We ran GFN1-xTB (tight binding) on Sn3Si2 (R3m) and found that its cell volume per atom is 29 Å3/atom.

When Lu₂In₂AlGaN₆ (Pm) is calculated with MACE-MPA-0+D3(BJ) (machine-learned potential), the cell volume per atom is 11 Å3/atom.

We ran CHGNet 0.3.0 (machine-learned potential) on Pd2CuPb (P-6m2) (at 4 GPa) and found that its cell volume per atom is 17 Å3/atom.

We ran PET-OMat-S+D3(BJ) (machine-learned potential) on ordered Ge₀.₂₅Si₀.₇₅O₂ (P3) and found that its cell volume per atom is 16 Å3/atom.

We ran PET-OMat-S (machine-learned potential) on intermetallic NiCuAl₂ (P2/m) (+0.5% isotropic strain within the (001) plane) and found that its cell volume per atom is 13 Å3/atom.

We ran rVV10 on CsCl-type AuLi and found that its cell volume per atom is 16 Å3/atom.

When alpha-quartz silicon(IV) oxide is calculated with PW91, the cell volume per atom is 13 Å3/atom. Experimentally, it has a volume of 12.56 Å³/atom (298 K, diffraction).

When TaV5N6 (P-6m2) is calculated with vdW-DF-cx, the cell volume per atom is 9 Å3/atom.

When Cd4Pb2SeS5 (P3m1) is calculated with GGA-PBEsol, the cell volume per atom is 28 Å3/atom.

When ordered Ge₀.₂Si₀.₈C (P3m1) is calculated with GGA-PBEsol, the cell volume per atom is 11 Å3/atom.

When TiWS₃Se (P3m1) (+0.75% isotropic strain within the (0001) plane) is calculated with PBE+D3(BJ), the cell volume per atom is 19 Å3/atom.

When CdO (F-43m) (+2% biaxial strain in the (110) plane) is calculated with GGA-PBE, the cell volume per atom is 17 Å3/atom. When unstrained CdO (Fm-3m) is measured, the volume is 12.95 Å³/atom (diffraction).